Simulation summary

Ba2La4FeCo in R3m, 2 + 2 superlattice by MACE-MPA-0 (machine-learned potential) => volume per atom 37 Å³ per atom
tetragonal BaNiRuGe$_{2}$ in #119 by r2SCAN meta-GGA => lattice constant a 4.061 Å, c lattice constant 12.61 Å, ρ 7.063 g/cm3, mean nearest-neighbour distance 2.599 Å, average distance from Ni to its 4 nearest neighbors 2.388 Å
orthorhombic Ti$_{2}$TaWMo$_{2}$Co$_{2}$ in #25, SL with (m, n) = (1, 1) by DFT (PBEsol) => ρ 11.05 g/cm3, mean nearest-neighbour distance 2.639 Å, lattice constant a 3.156 Å, b 4.262 Å, c lattice constant 8.608 Å, average distance from W to its 14 nearest neighbors 2.826 Å
tetragonal titanium(IV) oxide in #141 by r2SCAN meta-GGA => ρ 1.816 g/cm3, mean nearest-neighbour distance 1.810 Å, lattice constant a 5.913 Å, c lattice constant 8.355 Å, average distance from Ti to its 4 nearest neighbors 1.810 Å; vs lab value: a = 5.36, c = 9.53 Å (anatase, C-centred cell with 8 formula units); TiO2 (phase not stated): density 4.2 g/cm³ (300 K)
Ba2PtCuBi2 in P-6m2 by MGGAC => calculated bandgap energy 0.0 eV
PbAt$_{2}$, two-dimensional crystal, bilayer, 0° twist, At atop Pb by HISS+SOC => ionization potential 5.6 eV
Lu in P63/mmc by HSE06 hybrid DFT => calculated bandgap energy 0.0 eV; vs lab value: band gap 0 eV (a metal, no gap)
PuIr3B2 in P6/mmm by DFT (PBEsol) => magnetization M 0.9 μB/atom
SiP, sheet, two layers, parallel, P over P by rVV10 => bilayer binding energy 0.251 J/m2
tetragonal CuInSeS in #81, SL with (m, n) = (2, 2) by SevenNet-0 (machine-learned potential) => Voigt–Reuss–Hill shear modulus 16.45 GPa, modulus of elasticity (Hill average) 44.71 GPa, Hill-averaged Poisson ratio 0.359, polycrystalline longitudinal elastic wave velocity v$_{l}$ 3.823 km s⁻¹, transverse acoustic velocity v$_{T}$ in polycrystalline form 1.792 km s⁻¹, Debye temperature Θ$_{D}$ from the average sound velocity 209.8 K
orthorhombic Zr$_{2}$CoNiGe$_{2}$ in #26, SL with (m, n) = (1, 1) by r2SCAN+rVV10 => ΔE$_{f}$ -0.8 eV/atom
orthorhombic zirconium monogermanide in #62 by optB88-vdW (remark: doubtful: it includes the strain energy of another functional's geometry) => ΔE$_{f}$ -0.7 eV/atom
tetragonal Mn$_{2}$FeIr$_{2}$CoAlGa in #115, SL with (m, n) = (2, 2) by HSE06 hybrid DFT (remark: doubtful: the cell's symmetry or starting geometry may have kept it from a lower structure) => electronic density of states near the Fermi level (within about 0.4 eV) 0.322 states/eV per atom, spin polarization near E$_{F}$ -15.38 %
chalcopyrite silver indium disulfide in #122 by PET-MAD-S 1.6 (machine-learned potential) => volume per atom 25 Å³ per atom; vs lab value: volume 24.16 Å³/atom (diffraction)
tetragonal TaTiCo$_{2}$ in #123, SL with (m, n) = (1, 1) by DFT (PBEsol) (remark: doubtful) => magnetization M 0.5 μB/atom
K₆OSeS in P3m1, 1 + 1 superlattice by AM05 => ΔE$_{f}$ -1.0 eV/atom
tetragonal lanthanum carbide by DFT (PBEsol) => electronic density of states near the Fermi level (within about 0.4 eV) 0.325 states/eV per atom
monoclinic CaCuAuSn$_{2}$ in #13, SL with (m, n) = (2, 2) by r2SCAN meta-GGA => electronic density of states near the Fermi level (within about 0.4 eV) 0.367 states/eV per atom
NiSnBi2 in P3m1 by HSE06 hybrid DFT => calculated bandgap energy 0.0 eV
Sr₂BaTeSeS in P1, 2 + 2 superlattice by r2SCAN meta-GGA (remark: doubtful) => average electron effective mass 0.41 m_e
trigonal Zr$_{2}$Sn$_{2}$S$_{5}$Se$_{2}$Te in #156, SL with (m, n) = (4, 4) by BEEF-vdW => electronic density of states near the Fermi level (within about 0.4 eV) 0.186 states/eV per atom
orthorhombic RuWCo$_{2}$ in #25, SL with (m, n) = (3, 3) by PET-OMat-S (machine-learned potential) => volume per atom 13 Å³ per atom
hexagonal Cr$_{3}$N in #182 by PBEsol+DMFT => largest persistent d-electron local moment in the paramagnet 0.365 Bohr magnetons, maximum short-time (τ = 0) d-shell moment 2.047 Bohr magnetons, quasiparticle mass enhancement 1.462
tetragonal CuRuAl$_{2}$ in #123, SL with (m, n) = (1, 1) by rSCAN => volume per atom 13 Å³ per atom
orthorhombic molybdenum diarsenide in #36 by r2SCAN+D3(BJ) => ΔE$_{f}$ -0.3 eV/atom
tetragonal InGaBiAs in #115, SL with (m, n) = (2, 2) by DFT (PBEsol) => volume per atom 30 Å³ per atom
tetragonal SnGeS$_{4}$ in #82, SL with (m, n) = (1, 1) by HLE17 => average electron effective mass 0.66 m_e
YLuBiO2 in Cmmm, 1 + 1 superlattice by DFT-LDA => ΔE$_{f}$ -2.9 eV/atom
wolframite-type ScNbO4 in P2/c by HSE06 hybrid DFT => volume per atom 12 Å³ per atom
monoclinic Cs$_{2}$BiSbTe$_{4}$ in #6, SL with (m, n) = (2, 2) by r2SCAN meta-GGA => average electron effective mass 0.17 m_e
orthorhombic MoWRhCo in #47, SL with (m, n) = (1, 1) by HSE06 hybrid DFT => calculated bandgap energy 0.0 eV
orthorhombic PdPbSe in #29 by WC (remark: doubtful: it includes the strain energy of another functional's geometry) => ΔE$_{f}$ -0.4 eV/atom